Simulation summary

revTPSS run on SnReTe4 (P-6m2) finished: density of states within about 0.2 eV of the Fermi energy = 0.701 states/eV per atom
MACE-MPA-0 (machine-learned potential) run on Bi2IrMnO6 (P4mm) (remark: doubtful: it relaxed to a cell whose proportions differ from the given one's by over 8%) finished: lowest zone-centre optic mode frequency (negative when imaginary) = -114.1 cm⁻¹
r2SCAN+D3(BJ) run on Bi5GaSe4Te5 (P3m1) finished: atomic volume = 31 Å³ per atom
rev-vdW-DF2 run on Ge2As2Te5 (P-3m1), (0001) in-plane biaxial strain of -3% finished: a-axis length = 4.029 Å, lattice parameter c = 17.22 Å, ρ = 6.402 g/cc, mean nearest-neighbour (NN) spacing = 2.881 Å, minimum first-shell coordination distance d_min of Te = 2.826 Å, maximum distance from Te to its first-shell neighbors = 3.006 Å; vs observed: unstrained Ge2As2Te5 (trigonal, P-3m1): a = 4.084, c = 17.01 Å, density 6.3 g/cm³ (X-ray density)
r²SCAN run on ordered CdSe0.75Te0.25 (Pmm2) finished: elastic-constant Debye temperature T_D = 176.3 K
GGA-PBE run on ilmenite NiTiO3, (0001) in-plane biaxial strain of +2.4% finished: atomic volume = 11 Å³ per atom; vs observed: unstrained NiTiO3 (R-3): volume 10.08 Å³/atom (diffraction)
r2SCAN+rVV10 run on 1T-TaS2 finished: density of states within about 0.2 eV of the Fermi energy = 0.498 states/eV per atom, average electron speed at the Fermi level = 5.340 10⁵ m/s
rSCAN run on bcc Mo finished: compression modulus = 273 GPa; vs observed: bulk modulus 267 GPa (isothermal, pressure derivative fixed from ultrasonics, diamond anvil cell XRD)
GGA-PBEsol run on CoNiGeSi (P21), (001) in-plane biaxial strain of -2% finished: density of states within about 0.2 eV of the Fermi energy = 0.420 states/eV per atom, strain energy = 8.163 meV/atom, average in-plane stress (tensile positive) = -5.689 GPa
PET-OMAD-S (machine-learned potential) run on Sr2CuWO6 (Fm-3m) finished: atomic volume = 12 Å³ per atom; vs observed: Sr2CuWO6 (I4/m): volume 12.32 Å³/atom (diffraction)
r²SCAN run on Sn (P63/mmc) finished: Voigt–Reuss–Hill shear modulus = 25.45 GPa, E_VRH = 63.93 GPa, C11 = 80.07 GPa, C12 = 28.50 GPa, C13 = 21.24 GPa, C33 = 90.85 GPa; vs observed: Sn (I41/amd): shear modulus 20 GPa, Young's modulus 50 GPa (293 K, annealed)
GGA-PBEsol run on CdSnPAs (R3m), ε_[0001] = -1.6%, uniaxial finished: a-axis length = 4.266 Å, lattice parameter c = 20.28 Å, ρ = 5.253 g/cc, mean nearest-neighbour (NN) spacing = 2.557 Å, minimum first-shell coordination distance d_min of P = 2.583 Å, maximum distance from P to its first-shell neighbors = 2.646 Å
LDA run on Sn3Ge3Si2 (P3m1) finished: lowest zone-centre optic mode frequency (negative when imaginary) = 34.02 cm⁻¹
GGA-PBEsol run on Sr2RuSnO6 (I4/m), ε_[001] = +0.5%, uniaxial finished: average transverse strain = -0.157 %
PW91 run on La2Au4GaSb (R-3m), +1.2% biaxial strain in the (10-10) plane finished: calculated VBM–CBM gap = 0.0 eV
MACE-MPA-0 (machine-learned potential) run on Cu2FeSnS4 (I-42m) finished: atomic volume = 20 Å³ per atom; vs observed: volume 19.91 Å³/atom (diffraction)
PBE+D3(BJ) run on Sb2STe2 (C2/m), shear strain of +1.5% between the [010] and [100] directions finished: mean nearest-neighbour (NN) spacing = 2.818 Å, minimum first-shell coordination distance d_min of Sb = 2.641 Å, maximum distance from Sb to its first-shell neighbors = 3.160 Å
GGA-PBE run on LiCl (P63mc), pressurized to 2 GPa finished: a-axis length = 3.836 Å, lattice parameter c = 6.120 Å, ρ = 1.805 g/cc, mean nearest-neighbour (NN) spacing = 2.330 Å, minimum first-shell coordination distance d_min of Cl = 2.330 Å, maximum distance from Cl to its first-shell neighbors = 2.337 Å; vs observed: LiCl (P63mc): a = 3.852, c = 6.118 Å (film, 223 K, powder X-ray diffraction); LiCl (rock-salt, Fm-3m) at ambient pressure: density 2.068 g/cm³ (298 K)
GGA-PBEsol run on GaTe, atomically thin sheet, in-plane ε_xx = ε_yy = +2.4% finished: mean nearest-neighbour (NN) spacing = 2.561 Å, separation of the outermost nuclei along the surface normal = 4.885 Å, minimum first-shell coordination distance d_min of Ga = 2.431 Å, maximum distance from Ga to its first-shell neighbors = 2.691 Å
GW (G0W0@PBE) run on Al4Se3S (P3m1) finished: calculated E_g^dir = 3.345 eV
PET-OMat-S (machine-learned potential) run on monoclinic CaC2-III finished: ΔE_f = -0.1 eV atom⁻¹; vs observed: CaC2 (I4/mmm): formation enthalpy -62.7 kJ/mol, or -0.217 eV/atom (298 K)
LDA run on W3Mo3B2P2 (Amm2) finished: atomic volume = 12 Å³ per atom
GGA-PBEsol run on RhCo (R-3m), (11-20) in-plane biaxial strain of -1% finished: calculated VBM–CBM gap = 0.0 eV
GGA-PBEsol run on Li2HSeCl (Imma) finished: relative permittivity ε_r (electronic contribution, averaged over directions) = 3.020, directionally averaged long-wavelength refractive index = 1.738
PBE+D3(BJ) run on InB3N4 (Imm2) (remark: without LO-TO splitting) finished: maximum zone-center phonon frequency (no LO-TO splitting) = 1637 cm⁻¹
MACE-MPA-0+D3(BJ) (machine-learned potential) run on Sr3HfTi2O9 (P4/mmm), (110) in-plane biaxial strain of -1.6% finished: strain energy = 7.511 meV/atom, average in-plane stress (tensile positive) = -6.078 GPa
GGA-PBE run on In4TiAlAs5P (Cm) finished: largest local spin magnetic moment μ_spin = 0.759 μB
GGA-PBE run on Sn2ZrTiO6 (Pmm2), ε_[001] = +1%, uniaxial (remark: doubtful) finished: hole eff. mass (directional harmonic avg.) = 0.559 m_0
LAK run on AuBiH4 (Cmmm), pressurized to 1 GPa finished: calculated VBM–CBM gap = 0.0 eV
HSE06@PBE run on GeSi2N4 (P21/m), (001) in-plane biaxial strain of -1.6% finished: calculated VBM–CBM gap = 5.2 eV
GGA-PBE run on ZrTiN2 (R-3m) finished: atomic volume = 11 Å³ per atom
GGA-PBEsol run on FeNiB (Ima2), ε_[010] = +2.4%, uniaxial finished: calculated VBM–CBM gap = 0.0 eV